| Formula | Space group | System | experiment | Functional | Remark | Result |
|---|---|---|---|---|---|---|
| SbS2 | P21 | on the lattice of AsS2 | - | r²SCAN+D3(BJ) | - | maximum phonon frequency at Γ (simulation cell) 501.3 1/cm |
| Fr₆Se₂IBr | P-6m2 | ε_biax = +2% in the (0001) plane, all other strains zero | - | DD-r²SCANH | - | theoretical electronic band gap 3.22 eV |
| Ca₂PdH₄ | I4/mmm | - | - | r²SCAN0 | - | theoretical minimum direct energy gap 2.125 eV |
| ordered In₀.₂Al₀.₈Sb | R3m | - | - | r2SCAN meta-GGA | doubtful | phonon thermal conductivity along the c-axis at 300 K 12.32 W/m-K |
| BeLiVO₄ | I-4 | +0.75% (100) biaxial strain | - | GGA-PBEsol | - | theoretical minimum direct energy gap 3.672 eV |
| Mg₂BeZnSe₄ | I-42m | - | - | HSE06 hybrid DFT | without LO-TO splitting | maximum zone-center phonon frequency (no LO-TO splitting) 462 1/cm |
| YTeF | P-6m2 | - | - | r2SCAN meta-GGA | - | lowest zone-centre optic mode frequency (negative when imaginary) 135.8 1/cm; phonon thermal conductivity along the c-axis at 300 K 5.862 W/m-K |
| SrCu₂O₂ | I4₁/amd | ε_biax = +1.5% in the (001) plane, all other strains zero | unstrained SrCu2O2 (I41/amd): band gap 3.3 eV | mBJ | - | theoretical electronic band gap 2.11 eV |
| BeCuAgSnTe₄ | I-4 | - | - | HSE06 hybrid DFT | - | effective mass of electrons 0.22 m_0 |
| V4Ir | C2/m | - | - | HSE06 hybrid DFT | - | mean atomic volume 13.1 Å3/atom |
| Ba2LaTaO6 | C2/m | - | - | HSE06 hybrid DFT | - | theoretical minimum direct energy gap 5.207 eV |
| SnPb₃Ge₄ | P3m1 | - | - | r²SCAN+rVV10 | - | density of states within about 0.2 eV of the Fermi energy 0.235 states/eV per atom |
| InGa₂AlAs₄ | Pmm2 | +2.4% (100) biaxial strain | - | HSE06 hybrid DFT | - | longest In bond length in the first coordination shell 2.649 Å; out-of-plane strain ε⊥ for the (100) orientation -1.224 % |
| Tl2AlH5 | P4/mmm | - | - | HSE12 | - | theoretical minimum direct energy gap 2.175 eV; directional harmonic mean hole mass ⟨1/mh*⟩⁻¹ 0.371 m_0 |
| ZnSc2O4 | Fd-3m | - | - | GGA-PBEsol | - | lowest zone-centre optic mode frequency (negative when imaginary) 110.2 1/cm; ⟨ε∞⟩ 4.554; lattice thermal conductivity at 300 K, averaged over x, y and z 14.38 W/m-K; orientation-averaged phonon thermal conductivity at 300 K for isotopically pure material 14.52 W/m-K; long-wavelength index of refraction (isotropic average) 2.134; optical birefringence (extraordinary minus ordinary) 0.000 |
| HgCdSSe | P6₃mc | - | - | r2SCAN meta-GGA | without LO-TO splitting | maximum zone-center phonon frequency (no LO-TO splitting) 277 1/cm |
| ZnAlAsSe | R3m | -1.5% biaxial strain in the (0001) plane | - | B3LYP | - | theoretical minimum direct energy gap 2.831 eV |
| NaSbTe₂ | P4mm | - | - | RPA@r²SCAN | - | E_f -0.49 eV/atom |
| PbSi₃CGe₃ | Amm2 | +0.75% (010) biaxial strain | - | TPSS | - | density of states within about 0.2 eV of the Fermi energy 0.264 states/eV per atom |
| BaPbTe₂ | R-3m | - | - | rMS-RPBEl | - | effective mass of electrons 0.23 m_0 |
| Ca2ZnO3 | Cmc21 | - | - | rigid-ion Morse (force field) | - | bulk elastic modulus 98 GPa |
| Nb₃B₄ | Immm | - | - | r2SCAN meta-GGA | without LO-TO splitting | maximum zone-center phonon frequency (no LO-TO splitting) 747 1/cm |
| ScZr₂Si | I-4m2 | - | - | vdW-DF | - | density of states within about 0.2 eV of the Fermi energy 0.950 states/eV per atom; average electron speed at the Fermi level 2.680 10⁵ m/s |
| Hf₂TiN | Immm | - | - | TM | - | density of states within about 0.2 eV of the Fermi energy 0.551 states/eV per atom; average electron speed at the Fermi level 3.486 10⁵ m/s |
| epsilon-Fe | - | - | - | vdW-DF2 | without LO-TO splitting | maximum zone-center phonon frequency (no LO-TO splitting) 298 1/cm |
| CuAlS₂ | P3m1 | - | - | PET-OMat-S+D3(BJ) (machine-learned potential) | - | E_f -0.80 eV/atom |
| Mg₃HgS₃Te | Pmm2 | - | - | rSCAN | - | mean atomic volume 25.6 Å3/atom |
| Na₃MnH₆ | R-3 | - | - | TASK | - | maximum spin magnetic moment on a single atom 3.698 μ_B |
| Mg2ScSn | P4/mmm | - | - | BEEF-vdW | - | Debye temperature from elastic wave velocities 376.5 K |
| In4GeP2S | I-42m | - | - | BLYP | - | theoretical minimum direct energy gap 0.185 eV |
| Na2PtSe2 | Cmc21 | +2.4% uniaxial strain along [010], other dimensions held | - | evGW@r²SCAN | - | theoretical minimum direct energy gap 2.889 eV |
| Sr₂RhZn | R3m | - | - | DFT-LDA | - | density of states within about 0.2 eV of the Fermi energy 0.655 states/eV per atom |